## OsSbSe [P2<sub>1</sub>/c]
r2SCAN meta-GGA results
magnetic moment: 0.00 μB per atom

## ordered Zr<sub>0.5</sub>Ti<sub>0.5</sub>O<sub>2</sub> [I-4m2]
r2SCAN meta-GGA results
density: 4.37 g/cm³
energy above competing phases: 56 meV/atom
cohesive energy: 7.10 eV/atom
measured: Zr0.5Ti0.5O2 (orthorhombic, Pbcn): density 5.06 g/cm³

## K<sub>2</sub>SnH<sub>2</sub>S<sub>3</sub> [P1]
at 0 K, r2SCAN+rVV10 results
largest clamped Pockels coefficient r: 12.97 pm/V
clamped n³r in the best direction: 113.2 pm/V
largest clamped n³r over the permittivity along the field: 12.86 pm/V

## K<sub>2</sub>Pb<sub>2</sub>As<sub>4</sub>S<sub>9</sub> [P1]
r2SCAN+rVV10 results
formation energy: -0.54 eV per atom

## Li2YSbS4 [C2]
r2SCAN meta-GGA results
magnetic moment: 0.00 μB per atom

## TlGeI<sub>2</sub>Cl [Cc]
r2SCAN+rVV10 results
magnetic moment: 0.00 μB per atom

## NaTlBr<sub>4</sub> [I-42m]
r2SCAN+rVV10 results
remark: without LO-TO splitting
highest zone-center phonon: 202 cm⁻¹

## Ca<sub>4</sub>GeS<sub>5</sub> [Imm2]
HSE06 hybrid DFT results
formation energy: -1.88 eV per atom

## 3R-MoTe<sub>2</sub>
r2SCAN meta-GGA results
electron effective mass: 0.57 electron masses

## AcGaO<sub>3</sub> [R3m]
r2SCAN+rVV10 results
remark: without LO-TO splitting
highest zone-center phonon: 660 cm⁻¹

## Lu<sub>2</sub>Hf<sub>2</sub>TaAg<sub>3</sub> [P4/nmm]
r2SCAN meta-GGA results
formation energy: -0.14 eV per atom

## CaMg<sub>2</sub>Pd<sub>2</sub> [I4/mmm]
r2SCAN meta-GGA results
share of sunlight that a flat surface absorbs: 29 %
plasmonic quality −ε1/ε2 at 633 nm: 1.30
reflectance at 633 nm: 74 %
transmittance of daylight through a film 10 nm thick: 40 %
contrast of the reflectance between polarisations at 633 nm: 5 points
ratio of the second-greatest to the greatest of the three principal plasma energies: 0.82

## NaCl-type CuCl
r2SCAN+rVV10 results
volume: 16.1 Å³ per atom
measured: CuCl (P63mc): volume 21.25 Å³/atom (diffraction)

## anti-CdI2-type Ag<sub>2</sub>O
r2SCAN+rVV10 results
density: 9.21 g/cm³
energy above competing phases: 77 meV/atom
cohesive energy: 3.14 eV/atom
states at Fermi level: 0.47 per eV per atom
measured: Ag2O (Pn-3m): density 7.143 g/cm³, cohesive energy 849.32 kJ/mol (enthalpy of atomisation at 298.15 K)

## Bi<sub>2</sub>CrS<sub>4</sub>Cl [C2/m]
r2SCAN+rVV10 results
density: 6.00 g/cm³
energy above competing phases: 7 meV/atom
cohesive energy: 3.59 eV/atom

## KLaSiS<sub>4</sub> [P2<sub>1</sub>]
r2SCAN+rVV10 results
electron effective mass: 1.57 electron masses